[GGA-PBE] Cs6NiCdO2 (P-6m2): E_form = -0.37 eV/atom
[GGA-PBEsol] ZnSiO₃ (zinc metasilicate) (R3c): CBM effective mass = 0.32 mₑ
[WC] ordered Sn₀.₂₅Si₀.₇₅ (Pmn2₁), under +5.4% shear between [010] and [100]: calculated bandgap energy = 0.00 eV
[GGA-PBE] SnOS (P2₁3): bulk elastic modulus = 89 GPa
[GGA-PBEsol] PdPtTe₂ (Pmmm), uniaxial strain ε = +1.5% along [001]: average Poisson strain = -0.900 %
[GGA-PBEsol] ZnC₂Se₂ (Pc), 8 GPa: volume per atom = 13.6 Å3/atom
[r²SCAN] FeSe (iron selenide), nanosheet (remark: doubtful): DOS within ~0.2 eV of EF = 0.660 states/eV per atom
[SevenNet-l3i5 (machine-learned potential)] CuBiCl₄ (Cmmm): frequency of the lowest Γ-point optical mode (negative values denote imaginary frequencies) = -71.57 cm-1
[PET-OMat-S (machine-learned potential)] Ta2V2GeSi7 (Imm2): bulk elastic modulus = 166 GPa
[DFT-LDA] KCo₂Zn₉ (P6/mmm), 6 GPa: DOS within ~0.4 eV of EF = 0.654 states/eV per atom
[GGA-PBEsol] PtPd₂ (I4/mmm), using the PtNi₂ cell parameters: calculated bandgap energy = 0.00 eV
[optB88-vdW] ordered In₀.₅Ga₁.₅BN₃ (P3m1): CBM effective mass = 0.27 mₑ
[DFT-LDA] CaAl₂Si₂ (P3̄m1): DOS within ~0.2 eV of EF = 0.143 states/eV per atom
[HSE] rock-salt silver bromide, relaxed from the rocksalt structure: calculated bandgap energy = 2.04 eV; vs expt.: band gap = 2.5 eV (powder, UV-vis diffuse reflectance)
[WC] LiInO₂ (lithium indium oxide) (I4₁/amd), (001) plane strained biaxially by +1.5%: calculated smallest valence-to-conduction band gap at the same k-point = 2.463 eV
[GGA-PBEsol] In₂AlSb₃ (P3̄m1): density = 6.623 g/cc, mean nearest-neighbour distance = 2.923 Å, unit cell dimension a = 4.210 Å, c lattice constant = 10.16 Å, average nearest-neighbor distance at the 6-coordinate Al site = 2.849 Å
[r²SCAN] CoPtNi₂Si₄ (Pm): DOS within ~0.2 eV of EF = 0.249 states/eV per atom
[HSE] BaTiO₃ (barium titanate) (Amm2), (001) plane strained biaxially by -1.6%: calculated smallest valence-to-conduction band gap at the same k-point = 3.746 eV; vs expt.: unstrained BaTiO3 (P4mm): smallest direct gap = 3.05 eV (298 K, optical absorption)
[GGA-PBEsol] LiInSe₂ (lithium indium diselenide) (P4̄m2): calculated bandgap energy = 1.18 eV; vs expt.: LiInSe2 (orthorhombic, Pna21): band gap = 2.86 eV (direct)
[HSE03] BiScTe₃, nanosheet (remark: doubtful): ionisation energy = 5.12 eV
[HSE06@PBE] K₂PbSnI₆ (P4/mmm): calculated bandgap energy = 1.28 eV
[GGA-PBEsol] In₂GaP₂Sb (Imm2): E_form = -0.19 eV/atom
[GGA-PBEsol] Fe₂Ni (I4/mmm): unit cell dimension a = 2.438 Å, c lattice constant = 10.96 Å, density = 8.689 g/cc, mean nearest-neighbour distance = 2.438 Å
[GGA-PBEsol] rock-salt lanthanum monotelluride (Fm3̄m): DOS within ~0.2 eV of EF = 0.572 states/eV per atom, Fermi velocity averaged over the Fermi surface = 8.326 10⁵ m/s, G_VRH = 22.13 GPa, Hill Young's modulus EH = 59.36 GPa, C11 = 161.4 GPa, C12 = 12.64 GPa